DFT results

Task: estimate the an optimally tuned hybrid (PBE-based) result for Zn(OH)2 [P212121].
Answer: tuned share of exact exchange at short range 35.9 % and spread of the Wannier function that it's tuned on 0.83 Å²

Task: estimate the r²SCAN+rVV10 result for the (100) surface plane of monoclinic PdRuIr₂Te₈ [P2₁/m].
Answer: surface energy 0.83 J/m2

Q: What does r2SCAN meta-GGA give for the (110) surface plane of cubic InN?
A: The ionization potential is 5.27 eV.

Task: estimate the r2SCAN meta-GGA result for the (101) surface plane of tetragonal ThOs₂P₂ [P4/nmm].
Answer: work function 3.37 eV

Q: What does r2SCAN meta-GGA give for HfGeO4 [P2/c]?
A: The density is 8.46 g/cm³ and the cohesive energy is 6.37 eV/atom.

Q: What does r2SCAN meta-GGA give for Sr2Sc5In3O2 [I4/mmm]?
A: The density is 4.80 g/cm³, the cohesive energy is 4.48 eV/atom and the states at Fermi level is 0.088 per eV per atom.

Task: estimate the r²SCANh result for Hf5Zr15O37S [P1].
Answer: volume 12.3 Å³/atom

Q: What does r²SCAN+rVV10 give for orthorhombic K₈Hg₂In₅VTe₁₆ [Cmm2] (remark: the magnetic order is undecided)?
A: The magnetic moment is 0.02 μB/atom.

Q: What does r2SCAN meta-GGA give for monoclinic ordered BeGa₀.₅Al₁.₅O₄ [P2₁/c]?
A: The density is 4.22 g/cm³, the energy above competing phases is 17 meV/atom and the cohesive energy is 6.13 eV/atom.

Task: estimate the r²SCAN+D4 result for tetragonal FrLi₂Al₆Sb₃Te₆ [P-4m2].
Answer: bulk modulus 36 GPa

Q: What does r2SCAN meta-GGA give for telluropalladinite (Pd₉Te₄)?
A: The shear modulus is 29 GPa and the Young's modulus is 80 GPa.

Q: What does r²SCAN+rVV10 give for the (0001) surface of SnV2I6 [P-31m]?
A: The surface energy is 0.10 J/m2.

Q: What does r2SCAN meta-GGA give for tetragonal Pd₁₆SiBi₇ [I4/mmm]?
A: The volume is 18.2 Å³/atom.

Q: What does r²SCAN+rVV10 give for Pb2Sc5Zr2N6 [P63/mmc]?
A: The surface energy of the lowest termination of the easiest face is 0.37 J/m² and the work function of the lowest termination of the easiest face is 4.77 eV.

Task: estimate the r2SCAN meta-GGA result for tetragonal SiSe₂ [I-42d].
Answer: shear modulus 17 GPa and Young's modulus 42 GPa

Q: What does r2SCAN meta-GGA give for tetragonal Sm₂Pt₂In [P4/mbm]?
A: The density is 11.66 g/cm³, the energy above competing phases is 30 meV/atom and the states at Fermi level is 0.59 per eV per atom.

Q: What does r2SCAN meta-GGA give for KMo2O4 [P-1]?
A: The formation energy is -2.04 eV/atom.

Task: estimate the r2SCAN meta-GGA result for triclinic CuZn₁₄Ga₄Al₅V₈N₃₂ [P1].
Answer: formation energy -0.75 eV/atom

Task: estimate the r2SCAN meta-GGA result for trigonal NiCuAs₂ [P-3m1].
Answer: shear modulus 40 GPa and Young's modulus 108 GPa

Task: estimate the HSE06 hybrid DFT result for ZrCuSiAs-type LaZnAsO.
Answer: calculated least direct gap 1.32 eV and calculated band gap with spin-orbit coupling 1.20 eV
Experimentally, LaZnAsO (P4/nmm) has a band gap of 1.5 eV (tetragonal ZrCuSiAs-type, quoted from earlier work).

Q: What does r2SCAN meta-GGA give for the (001) surface plane of tetragonal Hf₂TiAl [I4/mmm]?
A: The surface energy is 1.88 J/m2.

Q: What does r2SCAN meta-GGA give for the (010) surface plane of monoclinic TiTaVCo₃Ge₂Bi [Cm] (no spin)?
A: The work function is 4.27 eV.

Task: estimate the r²SCAN+U result for monoclinic Ba₇BiCu₄Ir₄O₂₄ [Pc] (remark: the magnetic order is undecided).
Answer: largest atomic moment 1.13 μB, magnetisation 0.02 T, size of the spin polarisation at Fermi level 45 % and lead of parallel spins over the best other order -10 meV per magnetic atom

Q: What does r2SCAN meta-GGA give for tetragonal ZrP₂ [P4/nmm]?
A: The magnetic moment is 0.00 μB/atom.